Simulation summary

DFT (PBEsol) gives Ga4Al2N4SbP [Cm] (+3% biaxial strain in the (100) plane) a volume of 15 Å³ per atom.

rMS-RPBEl predicts that cubic Rh2CuAl [Fm-3m, No. 225] has a volume of 13 Å³ per atom.

r²SCAN+rVV10 predicts that Ti4ZrS5Se5 [P3m1] has a volume of 21 Å³ per atom.

DFT (PBEsol) gives rhombohedral CaSrNF [R3m, No. 160] a volume of 17 Å³ per atom.

r²SCAN+D3(BJ)-ATM gives monoclinic Y2ScAlO6 [C2/m, No. 12] a volume of 11 Å³ per atom.

HSE06 hybrid DFT predicts that rhombohedral NaRuF6 [R-3, No. 148] (+0.5% equibiaxial strain in (0001)) (remark: doubtful: it relaxed to a cell whose proportions differ from the given one's by over 8%) has a volume of 18 Å³ per atom.

SCAN+rVV10 gives orthorhombic ordered Mg0.2Cd0.8S0.2Se0.8 [Imm2, No. 44] a volume of 27 Å³ per atom.

HSE06 hybrid DFT gives tetragonal Ir3NiSi2 [P-4m2, No. 115] a volume of 14 Å³ per atom.

DFT (PBEsol) predicts that ZrGeO4 [Cmmm] (-2.25% uniaxial strain along [100]) has a volume of 11 Å³ per atom. As measured, unstrained ZrGeO4 (I41/a) has a volume of 10.41 Å³/atom (diffraction).

SevenNet-l3i5 (machine-learned potential) gives WC-type NbN [P-6m2, No. 187] a volume of 11 Å³ per atom. Measurements on it find a volume of 10.44 Å³/atom (diffraction).

r2SCAN meta-GGA gives hexagonal YZnGa [P63mc, No. 186] a volume of 20 Å³ per atom.

r2SCAN meta-GGA gives Sn4As7N [R3] a volume of 23 Å³ per atom.